Calculated properties

When tetragonal Pd4BiAs2 (P42/mnm, tetragonal) is calculated with DFT (r2SCAN), the quadrupole coupling size (As) is 81.9 MHz and the highest NQR line (As) is 41.3 MHz. When MgPtZn4 (P6/mmm) is calculated with DFT (r2SCAN), the electrons per atom (filled shells, Pt 5d) is 9.4, the band centre from the Fermi level (filled shells, Pt 5d) is -3.85 eV, the electrons per atom (filled shells, Zn 3d) is 10 and the band centre from the Fermi level (filled shells, Zn 3d) is -8.05 eV. When orthorhombic CaInGaSn (Pmmm, orthorhombic) is calculated with DFT (r2SCAN), the width of hyperbolic range is 0.00 eV and the mean interband ε2 from 800 to 2500 nm is 48. We ran r2SCAN+rVV10 on monoclinic PdPaBr6 (C2/m, monoclinic) and found that its distance to the next valence band of its spin is 0.07 eV. We ran DFT (r2SCAN) on monoclinic BaInTaO5 (C2/c, monoclinic) and found that its mean Bader charge (Ba) is 1.63 e, its mean Bader charge (In) is 1.88 e, its mean Bader charge (Ta) is 3.05 e and its mean Bader charge (O) is -1.31 e. When C6H8CuN10O2 (P21/c) is calculated with hybrid DFT (HSE06), the computed band gap is 4.04 eV. When tetragonal CuIn5 (P4/mmm, tetragonal) is calculated with DFT (r2SCAN), the volume is 23.1 Å³/atom. We ran DFT (r2SCAN) on orthorhombic Mn2B3 (Cmcm, orthorhombic) and found that its states at the Fermi level is 0.43 per eV per atom. When Rb2LiGaBi2 (Ibam) is calculated with r2SCAN+rVV10, the electron density of states mass is 3.7 m_e, the effective density of conduction states at 300 K is 1.8e+20 per cm³, the distance to the next conduction band is 0.00 eV, the hole mass is 0.54 m_e, the hole density of states mass is 1.1 m_e and the effective density of valence states at 300 K is 2.7e+19 per cm³. We ran r2SCAN shifted to the HSE06 gap on monoclinic Ag2HfAs2O6 (C2/m, monoclinic) and found that its refractive index at 589 nm (along b) is 1.98, its refractive index at 589 nm (at 37° from a) is 2.06 and its refractive index at 589 nm (at 52° from c) is 2.10. We ran DFT (r2SCAN) on tetragonal NaPa(AsO4)2 (I-4m2, tetragonal) and found that its electron density of states mass is 28 m_e, its effective density of conduction states at 300 K is 3.6e+21 per cm³, its distance to the next conduction band is 0.00 eV, its hole mass is 4.7 m_e, its hole density of states mass is 7.0 m_e and its effective density of valence states at 300 K is 4.7e+20 per cm³. When tetragonal MgZr2Pd2 (P4/mbm, tetragonal) is calculated with DFT (r2SCAN), the mean Bader basin volume (Mg) is 8.2 Å³, the mean Bader basin volume (Zr) is 16.2 Å³ and the mean Bader basin volume (Pd) is 28.0 Å³. When Th6RuTe2 (P-62m) is calculated with r2SCAN+rVV10, the electrons per atom (filled shells, Th 6d) is 2.9, the band centre from the Fermi level (filled shells, Th 6d) is -1.99 eV, the electrons per atom (filled shells, Th 5f) is 0.5, the band centre from the Fermi level (filled shells, Th 5f) is -1.31 eV, the electrons per atom (filled shells, Ru 4d) is 7.2 and the band centre from the Fermi level (filled shells, Ru 4d) is -2.53 eV. We ran DFT (r2SCAN) on trigonal CsKReF6 (P-31c, trigonal) and found that its electron density of states mass is 30 m_e, its effective density of conduction states at 300 K is 4.1e+21 per cm³, its distance to the next conduction band of its spin is 0.00 eV, its distance to the conduction bottom of the other spin is 0.89 eV, its hole density of states mass is 30 m_e and its effective density of valence states at 300 K is 4.2e+21 per cm³. When tetragonal Tl2AgCu2F7 (I4/mmm, tetragonal) is calculated with r2SCAN+U, the electrons per atom (filled shells, Tl 6s) is 1.8, the band centre from the valence band top (filled shells, Tl 6s) is -2.81 eV, the electrons per atom (filled shells, Tl 6p) is 0.5, the band centre from the valence band top (filled shells, Tl 6p) is -3.68 eV, the electrons per atom (filled shells, Ag 4d) is 10 and the band centre from the valence band top (filled shells, Ag 4d) is -1.01 eV. When tetragonal Zr4Co3In16 (P4/mmm, tetragonal) is calculated with DFT (r2SCAN), the states at the Fermi level per eV per atom of its element (Zr 4d) is 1.03, the states at the Fermi level per eV per atom of its element (Co 3d) is 0.84, the states at the Fermi level per eV per atom of its element (In 5s) is 0.040 and the states at the Fermi level per eV per atom of its element (In 5p) is 0.15. When rhombohedral CsAgRu2O8 (R-3, rhombohedral) is calculated with DFT (r2SCAN), the mean Bader charge (Cs) is 0.91 e, the mean Bader charge (Ag) is 1.00 e, the mean Bader charge (Ru) is 2.21 e and the mean Bader charge (O) is -0.79 e. We ran DFT (r2SCAN) on orthorhombic CoPt6Ge (Fmmm, orthorhombic) and found that its plasma frequency is 3.76 eV, its rms Fermi velocity is 3.41 ×10⁵ m/s, its resistivity times mean free path is 14.3 ×10⁻¹⁶ Ω m², its lowest plasma frequency is 2.44 eV, its highest plasma frequency is 5.08 eV and its resistivity times mean free path along best axis is 9.75 ×10⁻¹⁶ Ω m². We ran r2SCAN+rVV10 on Tl3NdBi2S6 (C2/m) (remark: 4f levels left out) and found that its energy above hull is 0.0 meV/atom, its density is 7.00 g/cm³ and its formation energy with spin-orbit coupling is -0.817 eV/atom. We ran r2SCAN+rVV10 on monoclinic C16H10AuN6NaS6 (P21/c, monoclinic) and found that its electrons per atom (filled shells, H 1s) is 0.6, its band centre from the valence band top (filled shells, H 1s) is -6.57 eV, its electrons per atom (filled shells, S 3p) is 3.9 and its band centre from the valence band top (filled shells, S 3p) is -3.54 eV. We ran DFT (r2SCAN) on tetragonal Ti4NiRh3 (P4/mmm, tetragonal) and found that its volume is 14.4 Å³/atom. We ran DFT (r2SCAN) on orthorhombic Sr2Pd2Cu (Immm, orthorhombic) and found that its states at the Fermi level is 0.31 per eV per atom. We ran DFT (r2SCAN) on β-V2N (P-31m) and found that its states at the Fermi level per eV per atom of its element (V 3d) is 0.72 and its states at the Fermi level per eV per atom of its element (N 2p) is 0.031. When monoclinic Li4Ca2MgSi2N6 (C2/m, monoclinic) is calculated with r2SCAN + spin-orbit coupling, the valence spin splitting is 0.00 meV, the valence spin splitting coefficient α is 0.00 eV Å, the conduction spin splitting is 0.00 meV and the conduction spin splitting coefficient α is 0.00 eV Å. We ran DFT (r2SCAN) on tetragonal La3Mg2Zn (P4/mmm, tetragonal) and found that its nearest neighbours (La–Zn) is 3.23 Å and its nearest neighbours (La–Mg) is 3.43 Å. When orthorhombic Sr2Ni2Ag (Immm, orthorhombic) is calculated with DFT (r2SCAN), the absorption of a small sphere in water (400 to 700 nm) is 18 μm²/μm³ and the absorption of a small sphere in water (700 to 1350 nm) is 6.7 μm²/μm³. In the lab, LaAlO3 (R-3c) shows a band gap of 5.6 eV (single crystal, optical measurement). In the lab, LaAlO3 (perovskite) shows a band gap of 5.6 eV (d-state bandgap). We ran hybrid DFT (HSE06) on tetragonal LaAlO3 (I4/mcm, tetragonal) and found that its computed least direct gap is 5.02 eV and its computed band gap with spin-orbit coupling is 4.94 eV. When monoclinic Rh3Ir4Pt2 (C2/m, monoclinic) is calculated with DFT (r2SCAN), the permittivity at 633 nm (ε1) is -29 and the permittivity at 633 nm (ε2) is 35. We ran DFT (r2SCAN) on hexagonal Ti6VTe2 (P-62m, hexagonal) and found that its unscreened plasma energy of free electrons is 1.67 eV, its least unscreened plasma energy over polarisations is 1.35 eV, its lowest plasmon is 18.13 eV, its sunlight absorbed by an opaque piece is 43 %, its daylight through a 10 nm film is 23 % and its width of hyperbolic range is 0.00 eV. We ran r2SCAN+U on cubic Tl4Mg3MnF12 (Im-3m, cubic) and found that its formation energy is -2.96 eV/atom. We ran r2SCAN+rVV10 on Ba2CaPd4Sb3 (P-4m2) and found that its mean Bader charge (Ba) is 1.25 e, its mean Bader charge (Ca) is 1.32 e, its mean Bader charge (Pd) is -0.73 e and its mean Bader charge (Sb) is -0.30 e. When monoclinic Ag2CuMnO4 (P2/m, monoclinic) is calculated with hybrid DFT (HSE06), the sizes of the largest moments within atomic spheres (Mn) is 2.69 μB, the sizes of the largest moments within atomic spheres (Cu) is 0.74 μB and the sizes of the largest moments within atomic spheres (O) is 0.15 μB.